crystal & symmetry & functional & remark & result & experiment \\
\hline
marcasite-type chromium diantimonide & - & PBEsol & - & formation energy per atom 0.07 eV/atom & - \\
cubic strontium titanate & - & r2SCAN+D3 & - & a 3.895 Å & a = 3.905 Å (cubic perovskite, single crystal, XRD) \\
KY(TeO3)2 & Pnma & revTPSS & - & computed E$_g$^dir 3.10 eV & - \\
Li2ZnSnSe4 & Pc & vdW-DF3-opt2 & - & formation energy per atom -0.80 eV/atom & - \\
CdI2-type zirconium diselenide & - & r2SCAN+rVV10 & the highest polar mode's & TO(Γ) frequency 251 cm^-1 & - \\
LiEuPSe$_4$ & Ama2 & HSE06+D3 & - & computed E$_g$ 1.37 eV & optical gap = 2.0 eV (at an unstated temperature) \\
cubic gallium phosphide & - & SCAN & - & formation energy per atom -0.46 eV/atom & formation enthalpy = -24.4 kcal/mol (sphalerite, 298 K, dissociation pressure) \\
Ruddlesden-Popper Ba$_3$Zr$_2$S$_7$ & P4$_2$/mnm & r²SCAN & - & cohesive energy 5.36 eV/atom & - \\